Calculated properties

We ran a search for other structures (r2SCAN, from learned potentials' guesses) on Mo2N (space group P63/mmc) and found that its relative energy of the lowest competing CSP structure (this crystal = 0) is -11 meV atom⁻¹. We ran DFT-r2SCAN on PtTh2N2 (space group P-3m1) and found that its shear modulus G is 50 GPa and its modulus of elasticity in tension is 133 GPa. We ran DFT-r2SCAN on K2NaLiMo6Se8 (space group P-1) and found that its enthalpy of formation is -0.88 eV/atom. We ran DFT-r2SCAN on lithium metavanadate (space group Pnma) and found that its theoretical band-gap energy is 2.74 eV. When LiVO3 (C2/c) is measured, the band gap is 3.1 eV (powder, 295 K, diffuse reflectance). When Li2CoN (space group P-3m1) is calculated with DFT-r2SCAN, the energy relative to competing phases is -18 meV atom⁻¹. When bismuth titanate (space group Cc) is calculated with DFT-r2SCAN, the V/N is 12.9 Å³ per atom. In experiments on Bi4Ti3O12 (Fmmm), the volume is 12.97 Å³/atom (diffraction). When Na2SrGeS4 (space group Fmm2) is calculated with DFT-r2SCAN, the E_ST(h⁺) is 0.21 eV and the hole polaron level above the VBM is 1.09 eV. We ran the study of doping limits (r2SCAN+rVV10, against HSE06's band edges) on PtIn2O4 (space group P21/c) and found that its p-type Fermi level limit above E_v is 0.30 eV and its n-type doping limit below the conduction band minimum is 0.17 eV. When Ba2PdTiO6 (space group Fm-3m) is calculated with r2SCAN+rVV10, the shear modulus G is 105 GPa and the modulus of elasticity in tension is 262 GPa. We ran DFT-r2SCAN on Hf2Zr4Ru5Pt2 (space group P4/m) (remark: the magnetic order is undecided) and found that its net magnetization is 0.00 μB per atom. When palladium(II) selenide (space group P42/mmc) is calculated with DFT-HSE06, the calculated density is 7.03 g/cm3 and the energy relative to competing phases is 13 meV atom⁻¹. Experimentally, PdSe (P42/m) has a density of 7.8 g/cm³. When SrPb2NdGaTi3O12 (space group P21) is calculated with DFT-r2SCAN (remark: 4f moments left out), the net magnetization is 0.00 μB per atom. When Hf6Ta3Sn4C6 (space group P-3m1) is calculated with DFT-PBEsol, the net magnetization is 0.00 μB per atom. We ran DFT-r2SCAN on Na3TlY4Se2S6 (space group R-3m) and found that its enthalpy of formation is -1.98 eV/atom. We ran r2SCAN+rVV10 on Cs5Th4Ir12Si8B4 (space group Cmmm) (remark: the magnetic order is undecided) and found that its max. atomic moment is 0.11 μ_B, its magnetic polarization J is 0.01 T and its Fermi-level spin polarization magnitude is 5 %. We ran DFT-r2SCAN on BaPd2Se3 (space group P212121) and found that its V/N is 26.9 Å³ per atom. When wurtzite boron phosphide (space group P63mc) is calculated with DFT-HSE06, the theoretical band-gap energy is 1.68 eV. In the lab, BP (F-43m) shows a band gap of 2.0 eV (298 K). We ran r2SCAN+rVV10 on B8 magnesium telluride and found that its shallow-donor binding energy in the hydrogenic effective-mass approximation is 15.1 meV, its effective Bohr radius of a hydrogenic donor is 27.2 angstrom and its static relative permittivity ε_r screening a point charge is 17.5. When RbSbTeO6 (space group P-31c) (face: (0 0 1)) is calculated with DFT-r2SCAN, the {0001} Wulff area fraction is 38 %. When the (100) face of SrNiGa3 (space group I4mm) (ISPIN = 1) is calculated with DFT-r2SCAN, the surface energy per unit area is 1.00 J m-2. We ran r2SCAN+U on Ba4Mn4SiO3(PO4)(P2O7)3 (space group P1) (remark: the magnetic order is undecided) and found that its net magnetization is 0.20 μB per atom. When Ra6Mg19Al4 (space group F-43m) is calculated with DFT-r2SCAN, the V/N is 29.6 Å³ per atom. We ran DFT-r2SCAN on YZrGe2 (space group Pmn21) and found that its calculated density is 6.54 g/cm3, its energy relative to competing phases is 29 meV atom⁻¹, its cohesive energy E_c is 5.29 eV/atom and its electronic density of states at the Fermi level N(E_F) is 0.42 per eV per atom. When NbW8 (space group I4/mmm) is calculated with DFT-r2SCAN, the net magnetization is 0.00 μB per atom.